Calculated properties

AlSb [F-43m] by DFT (PBE) → shear modulus (VRH average) 28.93 GPa, isotropic Young's modulus in the Voigt–Reuss–Hill (VRH) scheme 72.67 GPa, elastic stiffness constant C<sub>11</sub> 77.06 GPa, elastic stiffness constant C<sub>12</sub> 35.94 GPa, elastic stiffness constant C<sub>44</sub> 36.36 GPa, Poisson's ratio from the Hill-averaged bulk and shear moduli 0.256 [experiment: shear modulus = 31.1 GPa (zincblende, isotropic polycrystal average), Young's modulus = 83 GPa (polycrystal, 298 K), C11 = 87.7 GPa, C12 = 43.41 GPa (zinc blende, 300 K), C44 = 41.6 GPa (cubic ZnS structure), Poisson's ratio = 0.33 (zincblende)]
ordered CdSe₀.₁S₀.₁Te₀.₈ [Pm, No. 6] by PET-MAD-S 1.6 (machine-learned potential) → shear modulus (VRH average) 12.76 GPa, isotropic Young's modulus in the Voigt–Reuss–Hill (VRH) scheme 34.61 GPa, maximum zone-centre phonon frequency ω<sub>max</sub> of the modelled cell 253.0 cm⁻¹, energy relative to the composition-weighted average of Cd<sub>5</sub>STe<sub>4</sub> and Cd<sub>5</sub>SeTe<sub>4</sub> in their R3m forms -0.528 meV/atom, Poisson's ratio from the Hill-averaged bulk and shear moduli 0.356, speed of sound (longitudinal, polycrystalline) 3.193 km s⁻¹
orthorhombic CdZnPbO<sub>4</sub> [Pmma] by DFT (PBE) (remark: doubtful) → shear modulus (VRH average) 39.32 GPa, isotropic Young's modulus in the Voigt–Reuss–Hill (VRH) scheme 105.9 GPa, Poisson's ratio from the Hill-averaged bulk and shear moduli 0.347, speed of sound (longitudinal, polycrystalline) 4.716 km s⁻¹, S-wave velocity of the polycrystalline material 2.284 km s⁻¹, Debye temperature derived from elastic moduli 316.1 K
orthorhombic TiZr<sub>2</sub>NbO<sub>8</sub> [Pmmm] by MACE-MPA-0 (machine-learned potential) → shear modulus (VRH average) 83.72 GPa, isotropic Young's modulus in the Voigt–Reuss–Hill (VRH) scheme 221.2 GPa, maximum zone-centre phonon frequency ω<sub>max</sub> of the modelled cell 742.4 cm⁻¹, Poisson's ratio from the Hill-averaged bulk and shear moduli 0.321, speed of sound (longitudinal, polycrystalline) 7.952 km s⁻¹, S-wave velocity of the polycrystalline material 4.084 km s⁻¹
orthorhombic CaSi<sub>4</sub> [Fmmm] by MACE-MPA-0 (machine-learned potential) (remark: doubtful) → shear modulus (VRH average) 20.06 GPa, isotropic Young's modulus in the Voigt–Reuss–Hill (VRH) scheme 55.15 GPa, maximum zone-centre phonon frequency ω<sub>max</sub> of the modelled cell 295.2 cm⁻¹, Poisson's ratio from the Hill-averaged bulk and shear moduli 0.375, speed of sound (longitudinal, polycrystalline) 6.037 km s⁻¹, S-wave velocity of the polycrystalline material 2.702 km s⁻¹
rubidium potassium tantalum oxide (RbK₂TaO₈) [#82] by DFT (PBEsol) → shear modulus (VRH average) 15.13 GPa, isotropic Young's modulus in the Voigt–Reuss–Hill (VRH) scheme 39.47 GPa, maximum zone-centre phonon frequency ω<sub>max</sub> of the modelled cell 902.5 cm⁻¹, energy relative to the composition-weighted average of K<sub>3</sub>TaO<sub>8</sub> and Rb<sub>3</sub>TaO<sub>8</sub> in their I-42m forms 2.371 meV/atom, Poisson's ratio from the Hill-averaged bulk and shear moduli 0.304, speed of sound (longitudinal, polycrystalline) 3.568 km s⁻¹
monoclinic ordered PbSe<sub>0.2</sub>Te<sub>0.8</sub> [C2/m] by PET-MAD-S 1.6 (machine-learned potential) → shear modulus (VRH average) 20.30 GPa, isotropic Young's modulus in the Voigt–Reuss–Hill (VRH) scheme 52.05 GPa, Poisson's ratio from the Hill-averaged bulk and shear moduli 0.282, speed of sound (longitudinal, polycrystalline) 2.903 km s⁻¹, S-wave velocity of the polycrystalline material 1.599 km s⁻¹, Debye temperature derived from elastic moduli 163.8 K
rhombohedral NaLiTaNbO<sub>6</sub> [R3] by SevenNet-0 (machine-learned potential) → shear modulus (VRH average) 49.64 GPa, isotropic Young's modulus in the Voigt–Reuss–Hill (VRH) scheme 126.2 GPa, elastic stiffness constant C<sub>11</sub> 163.4 GPa, elastic stiffness constant C<sub>12</sub> 45.94 GPa, elastic stiffness constant C<sub>13</sub> 56.70 GPa, elastic stiffness constant C<sub>33</sub> 186.2 GPa
monoclinic Al<sub>5</sub>In<sub>3</sub>P<sub>3</sub>As<sub>2</sub>Sb<sub>3</sub> [Pm] by PET-OMAD-S (machine-learned potential) → shear modulus (VRH average) 27.99 GPa, isotropic Young's modulus in the Voigt–Reuss–Hill (VRH) scheme 72.46 GPa, maximum zone-centre phonon frequency ω<sub>max</sub> of the modelled cell 413.4 cm⁻¹, energy relative to the composition-weighted average of In<sub>8</sub>P<sub>3</sub>As<sub>2</sub>Sb<sub>3</sub> and Al<sub>8</sub>P<sub>3</sub>As<sub>2</sub>Sb<sub>3</sub> in their Pm forms 12.58 meV/atom, Poisson's ratio from the Hill-averaged bulk and shear moduli 0.294, Vickers hardness (empirical model) 4.227 GPa
LiAgTa2O6 [R32] by DFT-LDA → shear modulus (VRH average) 70.61 GPa, isotropic Young's modulus in the Voigt–Reuss–Hill (VRH) scheme 187.2 GPa, maximum zone-centre phonon frequency ω<sub>max</sub> of the modelled cell 915.5 cm⁻¹, Poisson's ratio from the Hill-averaged bulk and shear moduli 0.326, speed of sound (longitudinal, polycrystalline) 5.627 km s⁻¹, S-wave velocity of the polycrystalline material 2.862 km s⁻¹
Sr2PbMgNb2O9 [P-3m1] by DFT (PBE) → shear modulus (VRH average) 74.84 GPa, isotropic Young's modulus in the Voigt–Reuss–Hill (VRH) scheme 189.6 GPa, elastic stiffness constant C<sub>11</sub> 239.2 GPa, elastic stiffness constant C<sub>12</sub> 85.92 GPa, elastic stiffness constant C<sub>13</sub> 80.88 GPa, elastic stiffness constant C<sub>33</sub> 243.9 GPa
Fe3NiB2 [Fmm2] by MACE-MPA-0 (machine-learned potential) → shear modulus (VRH average) 128.1 GPa, isotropic Young's modulus in the Voigt–Reuss–Hill (VRH) scheme 322.7 GPa, Poisson's ratio from the Hill-averaged bulk and shear moduli 0.260, speed of sound (longitudinal, polycrystalline) 7.183 km s⁻¹, S-wave velocity of the polycrystalline material 4.091 km s⁻¹, Debye temperature derived from elastic moduli 651.7 K
Hf3ZrN4 [Imm2] by SevenNet-0 (machine-learned potential) → shear modulus (VRH average) 107.9 GPa, isotropic Young's modulus in the Voigt–Reuss–Hill (VRH) scheme 285.1 GPa, Poisson's ratio from the Hill-averaged bulk and shear moduli 0.321, speed of sound (longitudinal, polycrystalline) 5.850 km s⁻¹, S-wave velocity of the polycrystalline material 3.002 km s⁻¹, Debye temperature derived from elastic moduli 439.2 K
monoclinic InGa<sub>2</sub>AlAs<sub>4</sub> [Cm] by DFT (PBE) → shear modulus (VRH average) 35.00 GPa, isotropic Young's modulus in the Voigt–Reuss–Hill (VRH) scheme 87.33 GPa, Poisson's ratio from the Hill-averaged bulk and shear moduli 0.248, Vickers hardness (empirical model) 5.285 GPa, speed of sound (longitudinal, polycrystalline) 4.653 km s⁻¹, S-wave velocity of the polycrystalline material 2.695 km s⁻¹
L10 AgPd [P4/mmm] by PET-MAD-S 1.6 (machine-learned potential) → shear modulus (VRH average) 40.74 GPa, isotropic Young's modulus in the Voigt–Reuss–Hill (VRH) scheme 110.1 GPa, mixing enthalpy (reference states: Ag and Pd, both in space group Fm-3m) -31.46 meV/atom, Poisson's ratio from the Hill-averaged bulk and shear moduli 0.351, speed of sound (longitudinal, polycrystalline) 4.002 km s⁻¹, S-wave velocity of the polycrystalline material 1.918 km s⁻¹
rhombohedral Cd<sub>2</sub>SnSiO<sub>6</sub> [R3] by MACE-MPA-0 (machine-learned potential) → shear modulus (VRH average) 58.42 GPa, isotropic Young's modulus in the Voigt–Reuss–Hill (VRH) scheme 156.4 GPa, maximum zone-centre phonon frequency ω<sub>max</sub> of the modelled cell 687.1 cm⁻¹, energy relative to the composition-weighted average of CdSnO<sub>3</sub> and CdSiO<sub>3</sub> in their R32 forms -11.83 meV/atom, Poisson's ratio from the Hill-averaged bulk and shear moduli 0.339, speed of sound (longitudinal, polycrystalline) 6.039 km s⁻¹
rhombohedral BiSbSe<sub>2</sub>Te [R-3m] by SevenNet-l3i5+D3(BJ) (machine-learned potential) → shear modulus (VRH average) 15.71 GPa, isotropic Young's modulus in the Voigt–Reuss–Hill (VRH) scheme 40.54 GPa, elastic stiffness constant C<sub>11</sub> 65.39 GPa, elastic stiffness constant C<sub>12</sub> 27.49 GPa, elastic stiffness constant C<sub>13</sub> 23.40 GPa, elastic stiffness constant C<sub>33</sub> 32.23 GPa
Si7Ge [P-43m] by DFT (PBE) → shear modulus (VRH average) 61.00 GPa, isotropic Young's modulus in the Voigt–Reuss–Hill (VRH) scheme 147.8 GPa, mixing enthalpy (reference states: Si and Ge, both in space group Fd-3m) 7.438 meV/atom, Poisson's ratio from the Hill-averaged bulk and shear moduli 0.211, Vickers hardness (empirical model) 9.212 GPa, speed of sound (longitudinal, polycrystalline) 7.874 km s⁻¹
orthorhombic V<sub>4</sub>Co<sub>2</sub>Ni<sub>2</sub>Si<sub>3</sub>Ge [Fmm2] by SevenNet-l3i5 (machine-learned potential) → shear modulus (VRH average) 43.34 GPa, isotropic Young's modulus in the Voigt–Reuss–Hill (VRH) scheme 122.1 GPa, maximum zone-centre phonon frequency ω<sub>max</sub> of the modelled cell 385.4 cm⁻¹, energy relative to the composition-weighted average of V<sub>2</sub>CoNiSi<sub>2</sub> and V<sub>2</sub>CoNiGe<sub>2</sub> in their P-4m2 forms 2.775 meV/atom, Poisson's ratio from the Hill-averaged bulk and shear moduli 0.409, speed of sound (longitudinal, polycrystalline) 6.839 km s⁻¹
B2 CoFe by DFT (PBE) → shear modulus (VRH average) 93.69 GPa, isotropic Young's modulus in the Voigt–Reuss–Hill (VRH) scheme 242.2 GPa, elastic stiffness constant C<sub>11</sub> 267.2 GPa, elastic stiffness constant C<sub>12</sub> 157.9 GPa, elastic stiffness constant C<sub>44</sub> 134.4 GPa, largest single-site spin moment (m<sub>max</sub>) 2.808 Bohr magnetons [experiment: ordered moment = 2.9 μB (for Fe, ordered alloy, neutron diffraction and magnetometer)]
rhombohedral Mg<sub>2</sub>HgZn<sub>2</sub>Te<sub>5</sub> [R3m] by PET-OMat-S (machine-learned potential) → shear modulus (VRH average) 14.62 GPa, isotropic Young's modulus in the Voigt–Reuss–Hill (VRH) scheme 38.67 GPa, elastic stiffness constant C<sub>11</sub> 58.38 GPa, elastic stiffness constant C<sub>12</sub> 25.73 GPa, elastic stiffness constant C<sub>13</sub> 22.83 GPa, elastic stiffness constant C<sub>33</sub> 67.19 GPa
monoclinic Al<sub>5</sub>InP<sub>4</sub>As<sub>2</sub> [Cm] by GFN1-xTB (tight binding) → shear modulus (VRH average) 29.71 GPa, isotropic Young's modulus in the Voigt–Reuss–Hill (VRH) scheme 77.42 GPa, maximum zone-centre phonon frequency ω<sub>max</sub> of the modelled cell 408.6 cm⁻¹, energy relative to the composition-weighted average of In<sub>3</sub>P<sub>2</sub>As and Al<sub>3</sub>P<sub>2</sub>As in their Cm forms -107.2 meV/atom, Poisson's ratio from the Hill-averaged bulk and shear moduli 0.303, Vickers hardness (empirical model) 4.487 GPa
orthorhombic ordered Zr<sub>0.5</sub>Ti<sub>0.5</sub>W<sub>6</sub> [Cmmm] by MACE-MPA-0 (machine-learned potential) → shear modulus (VRH average) 114.3 GPa, isotropic Young's modulus in the Voigt–Reuss–Hill (VRH) scheme 303.4 GPa, maximum zone-centre phonon frequency ω<sub>max</sub> of the modelled cell 244.1 cm⁻¹, energy relative to the composition-weighted average of TiW<sub>6</sub> and ZrW<sub>6</sub> in their Fmmm forms -2.210 meV/atom, Poisson's ratio from the Hill-averaged bulk and shear moduli 0.327, speed of sound (longitudinal, polycrystalline) 5.120 km s⁻¹
monoclinic Zr<sub>2</sub>Ti<sub>2</sub>NbN<sub>5</sub> [C2/m] by PET-MAD-S 1.6 (machine-learned potential) → shear modulus (VRH average) 131.9 GPa, isotropic Young's modulus in the Voigt–Reuss–Hill (VRH) scheme 332.8 GPa
orthorhombic CdHg<sub>2</sub>S<sub>3</sub> [Cmc2<sub>1</sub>] by PET-OMat-S+D3(BJ) (machine-learned potential) → shear modulus (VRH average) 15.13 GPa, isotropic Young's modulus in the Voigt–Reuss–Hill (VRH) scheme 41.66 GPa, maximum zone-centre phonon frequency ω<sub>max</sub> of the modelled cell 288.3 cm⁻¹, energy relative to the composition-weighted average of CdS and HgS in their P63mc forms 2.473 meV/atom, Poisson's ratio from the Hill-averaged bulk and shear moduli 0.377, speed of sound (longitudinal, polycrystalline) 3.419 km s⁻¹
In2Al2P3As [Cmm2] by MACE-MPA-0 (machine-learned potential) → shear modulus (VRH average) 35.44 GPa, isotropic Young's modulus in the Voigt–Reuss–Hill (VRH) scheme 92.65 GPa, Poisson's ratio from the Hill-averaged bulk and shear moduli 0.307, Vickers hardness (empirical model) 5.351 GPa, speed of sound (longitudinal, polycrystalline) 5.723 km s⁻¹, S-wave velocity of the polycrystalline material 3.018 km s⁻¹
tetragonal In<sub>3</sub>Sn [I4/mmm] by MACE-MPA-0 (machine-learned potential) → shear modulus (VRH average) 4.05 GPa, isotropic Young's modulus in the Voigt–Reuss–Hill (VRH) scheme 11.68 GPa, maximum zone-centre phonon frequency ω<sub>max</sub> of the modelled cell 104.8 cm⁻¹, Poisson's ratio from the Hill-averaged bulk and shear moduli 0.442
triclinic Cd<sub>3</sub>Br<sub>4</sub>Cl<sub>2</sub> [P-1] by PET-OMat-S+D3(BJ) (machine-learned potential) → shear modulus (VRH average) 8.95 GPa, isotropic Young's modulus in the Voigt–Reuss–Hill (VRH) scheme 23.19 GPa, Poisson's ratio from the Hill-averaged bulk and shear moduli 0.296
triclinic Al<sub>2</sub>In<sub>4</sub>P<sub>2</sub>As<sub>3</sub>Sb [P1] by PET-MAD-S 1.6 (machine-learned potential) → shear modulus (VRH average) 30.10 GPa, isotropic Young's modulus in the Voigt–Reuss–Hill (VRH) scheme 77.40 GPa, maximum zone-centre phonon frequency ω<sub>max</sub> of the modelled cell 396.1 cm⁻¹, energy relative to the composition-weighted average of Al<sub>6</sub>P<sub>2</sub>As<sub>3</sub>Sb and In<sub>6</sub>P<sub>2</sub>As<sub>3</sub>Sb in their Cm forms -1.837 meV/atom, Poisson's ratio from the Hill-averaged bulk and shear moduli 0.286, Vickers hardness (empirical model) 4.545 GPa
ZrV2H4 [I41/a] by PET-OMat-S (machine-learned potential) → shear modulus (VRH average) 62.98 GPa, isotropic Young's modulus in the Voigt–Reuss–Hill (VRH) scheme 167.3 GPa, elastic stiffness constant C<sub>11</sub> 241.5 GPa, elastic stiffness constant C<sub>12</sub> 138.1 GPa, elastic stiffness constant C<sub>13</sub> 114.5 GPa, elastic stiffness constant C<sub>33</sub> 242.8 GPa
monoclinic SnSi<sub>3</sub>CGe<sub>3</sub> [Cm] by DFT (PBEsol) (remark: doubtful) → shear modulus (VRH average) 58.24 GPa, isotropic Young's modulus in the Voigt–Reuss–Hill (VRH) scheme 143.3 GPa, Poisson's ratio from the Hill-averaged bulk and shear moduli 0.231, Vickers hardness (empirical model) 8.794 GPa, speed of sound (longitudinal, polycrystalline) 6.036 km s⁻¹, S-wave velocity of the polycrystalline material 3.572 km s⁻¹
cubic AgW<sub>3</sub> [Fm-3m] by EAM (force field) (remark: doubtful: the cell is unstable against strain in DFT) → shear modulus (VRH average) 109.7 GPa, isotropic Young's modulus in the Voigt–Reuss–Hill (VRH) scheme 291.3 GPa, Poisson's ratio from the Hill-averaged bulk and shear moduli 0.328, speed of sound (longitudinal, polycrystalline) 5.106 km s⁻¹, S-wave velocity of the polycrystalline material 2.582 km s⁻¹, Debye temperature derived from elastic moduli 337.5 K